| Formula | Symmetry | System | Method | Longitudinal speed of sound in a polycrystal [km/s] | Transverse speed of sound in a polycrystal [km/s] | Elastic Debye temperature [K] | experiment |
|---|---|---|---|---|---|---|---|
| Ti₃RuOs₂ | P3̄m1, no. 164 | - | DFT-PBEsol | 5.992 | 3.306 | 452.3 | - |
| palladium | Fm3̄m, no. 225 | - | PET-OMAD-S (machine-learned potential) | 4.526 | 1.631 | 226.0 | longitudinal speed of sound = 4.68 km/s (polycrystal), transverse speed of sound = 1900 m/s (fcc), Debye temperature = 275 K (fcc, calorimetric, approximate) |
| PtAuCu6 | Fm-3m | - | DFT-PBE | 4.375 | 2.188 | 308.2 | - |
| TiAl₂ | Fm3̄m, no. 225 | - | PET-OMAD-S (machine-learned potential) | 5.444 | 2.183 | 274.1 | - |
| CsCl-type rubidium bromide | Pm3̄m, no. 221 | - | PET-OMAD-S (machine-learned potential) | 2.695 | 1.533 | 156.9 | RbBr (Fm-3m): longitudinal speed of sound = 2.591 km/s (isotropic speed), transverse speed of sound = 1.403 km/s (isotropic speed); RbBr (NaCl structure, Fm-3m): Debye temperature = 135 K (298 K, from Debye-Waller factors, X-ray/neutron diffraction or Mossbauer) |
| ordered AlP₀.₅Sb₀.₅ | P4̄m2, no. 115 | +2% strain applied along the [100] axis | DFT-PBEsol | 5.684 | 3.210 | 365.1 | - |
| NaLi2P | Fm-3m | - | PET-OMat-S (machine-learned potential) | 6.360 | 3.788 | 503.8 | - |
| K3NaI4 | Pm-3m | - | DFT-PBEsol | 2.594 | 1.416 | 136.9 | - |
| SrCaMg₄Sb₄ | C2/m, no. 12 | - | DFT-PBEsol | 4.352 | 2.567 | 276.2 | - |
| Li₃Cu | Pm3̄m, no. 221 | - | DFT-PBEsol | 4.326 | 2.280 | 309.6 | - |
| B2AsSb | P-4m2 | +1% biaxial strain in the (100) plane | DFT-PBEsol | 6.571 | 4.199 | 545.8 | - |
| NbFeSb | F-43m | - | DFT-PBEsol | 5.842 | 3.148 | 406.8 | Debye temperature = 375 K (polycrystal, calorimetric, C/T vs T² fit below 11 K) |